Crystal, Space group, Functional, Result, experimental value
Ag5BiSe4, Immm, r²SCAN, "Pugh's ratio B/G 4.62; longitudinal sound velocity 3.21 km/s; transverse wave speed cT 1.32 km/s; vm 1.49 km/s; TD 153 K; κL,min 0.39 W/mK", -
La4Ni2Al5, "P2/m, #10", r²SCAN, unscreened Drude plasma energy 3.38 eV; minimum unscreened ħω_p over polarizations 2.58 eV; lowest plasmon excitation energy 12.53 eV; localised surface plasmon Q factor (−ε1/ε2) for 633 nm light 0.27; solar absorptance at zero transmittance 38 %; light transmittance τv of a 10 nm layer 26 %, -
Ce3Y5N8, "R-3m, #166", HSE06, computed bandgap 0.00 eV, -
La2HfRh4Ge3, "P-4m2, #115", r²SCAN, minimum rhodium–germanium bond distance d_min 2.49 Å; minimum hafnium–rhodium bond distance d_min 2.63 Å; minimum lanthanum–germanium bond distance d_min 3.23 Å, -
Ra5SrS6, C2/m, r2SCAN+rVV10, avg. Bader vol. (Ra) 32.0 Å^3; avg. Bader vol. (Sr) 20.6 Å^3; avg. Bader vol. (S) 38.4 Å^3, -
Y3Mg3RhIrCu, "P-6, #174", r²SCAN, L* 81; color coordinate a* -1; CIELAB b* 1; C* 2, -
Au2ZrAl, "Fm-3m, #225", r²SCAN, DOS at the Fermi level 0.30 per eV per atom, -
Ca4Zn, "I4/mmm, #139", r²SCAN, cell volume per atom 35.2 Å³/atom, -
CsK(BH4)2, "R-3m, #166", r²SCAN, energy above hull (E_hull) 2 meV/atom; cohesive energy 3.17 eV/atom; density 1.99 g/cm³, -
Fe2Al, "Immm, #71", r²SCAN, dNN(Fe–Fe) 2.51 Å; dNN(Al–Al) 2.56 Å, -
YMg, "Cmmm, #65", r²SCAN, E_form -0.07 eV/atom, YMg (Pm-3m): formation enthalpy = -25.2 kJ/mol (powder)
C28H24N8O10Zn, "P-1, #2", HSE06, computed minimum direct band gap 2.97 eV; computed Eg^SOC 2.94 eV, -
Li4Fe2WTeO12, "P1, #1", r2SCAN+U, electron effective mass at 2° from the c axis 1.4 m₀; effective mass of electrons at an angle of 5° to [110] 1.9 m₀, -
Sc8FeGa3, "P63mc, #186", r²SCAN, DOS at the Fermi level 0.67 per eV per atom, -
Ra2OsO6, Fm-3m, HSE06, computed bandgap 2.32 eV, -
ordered Sr0.625Ca0.375Te, "R-3m, #166", r2SCAN+rVV10, Vzz at the Ca nucleus 0.119 ×10²¹ V/m²; electric field gradient asymmetry η at the calcium nucleus 0.85; Ca NQCC (absolute value) 0.118 MHz; Ca NQR frequency ν_NQR (highest line) 0.023 MHz, -
ordered Mg2.5Zn2.5Rh, "C2/m, #12", r²SCAN, interband part of Im ε(ω) at a photon energy of 3 eV 12; interband part of Im ε(ω) at a photon energy of 5 eV 4.7, -
NiMn5S8, "F-43m, #216", r²SCAN, intensity reflection coefficient at 450 nm 37 %; intensity reflection coefficient at 550 nm 34 %; intensity reflection coefficient at 633 nm 30 %; intensity reflection coefficient at 650 nm 29 %, -
Sc3Zn4Sn2, "C2/m, #12", r²SCAN, L* 75; color coordinate a* 3; CIELAB b* 2; C* 3, -
La2NiPt6B, "R-3m, #166", r²SCAN, Fermi-level DOS projected onto La 5d orbitals (per eV per La atom) 0.26; Fermi-level DOS projected onto La 4f orbitals (per eV per La atom) 0.035; Fermi-level DOS projected onto Ni 3d orbitals (per eV per Ni atom) 0.77; Fermi-level DOS projected onto Pt 5d orbitals (per eV per Pt atom) 0.23; Fermi-level DOS projected onto B 2p orbitals (per eV per B atom) 0.30, -
GaTaO4, "Pnc2, #30", r²SCAN, 11 component of the elastic stiffness tensor in Voigt notation 361 GPa; 12 component of the elastic stiffness tensor in Voigt notation 168 GPa; 13 component of the elastic stiffness tensor in Voigt notation 118 GPa; 22 component of the elastic stiffness tensor in Voigt notation 355 GPa; 23 component of the elastic stiffness tensor in Voigt notation 176 GPa; 33 component of the elastic stiffness tensor in Voigt notation 307 GPa, -
LaCo2BC, Cmcm, r²SCAN, density 7.24 g/cm³, -
Ca6EuO(PO4)4, "R-3m, #166", r²SCAN, europium site moment 6.88 μB, -
RbMnW2O8, "C2/m, #12", r2SCAN+U shifted to the HSE06 gap, long-wavelength index of refraction 1.79; electronic dielectric constant 3.22; real part of the complex refractive index at 589 nm 1.83; long-wavelength Δn 0.041; 589 nm birefringence 0.046; constringence 32, -
InSI, Pmmn, r2SCAN+rVV10, energy above hull (E_hull) 11 meV/atom; cohesive energy 3.08 eV/atom; density 4.92 g/cm³; formation energy per atom including spin-orbit coupling -0.684 eV/atom, "InSI (tetragonal): density = 4.11 g/cm³ (experimental density, not X-ray)"
La2AuZn2, "C2/m, #12", r²SCAN, Zn 3d electron count per atom (filled states) 9.9; EF-referenced center of mass of the occupied Zn 3d partial DOS -7.36 eV, -
RhPd2Al2, "Cmmm, #65", r²SCAN, Vzz at the Rh nucleus 1.99 ×10²¹ V/m²; electric field gradient asymmetry η at the rhodium nucleus 0.41; Vzz at the Pd nucleus 2.10 ×10²¹ V/m²; electric field gradient asymmetry η at the palladium nucleus 0.72; Pd NQCC (absolute value) 33.5 MHz; Pd NQR frequency ν_NQR (highest line) 9.26 MHz, -
TlGaCl4, Pnma, r2SCAN+rVV10, Vzz at the Tl nucleus -7.44 ×10²¹ V/m²; electric field gradient asymmetry η at the thallium nucleus 0.23; Vzz at the Ga nucleus -0.81 ×10²¹ V/m²; electric field gradient asymmetry η at the gallium nucleus 0.44; Ga NQCC (absolute value) 3.37 MHz; Ga NQR frequency ν_NQR (highest line) 1.74 MHz, -
Mg2Ni3Ir, "P63/mmc, #194", r²SCAN, absolute value of the spin moment μS at the Ni site (SOC included) 0.44 μB; absolute value of the spin moment μS at the Ir site (SOC included) 0.26 μB; net μ_spin (SOC) 1.43 μB per formula unit, -
CaIrIn5, P4/mmm, r²SCAN, computed bandgap 0.00 eV, -
Ra(HF2)2, Fddd, HSE06, computed minimum direct band gap 8.92 eV; computed Eg^SOC 8.69 eV; computed SOC-corrected minimum direct gap 8.71 eV, -
Ti2AgAl, "P4/mmm, #123", r²SCAN, interband part of Im ε(ω) at a photon energy of 0.5 eV 49; interband part of Im ε(ω) at a photon energy of 0.75 eV 35; interband part of Im ε(ω) at a photon energy of 1 eV 26; interband part of Im ε(ω) at a photon energy of 1.25 eV 20; interband part of Im ε(ω) at a photon energy of 1.5 eV 17; interband part of Im ε(ω) at a photon energy of 2 eV 16, -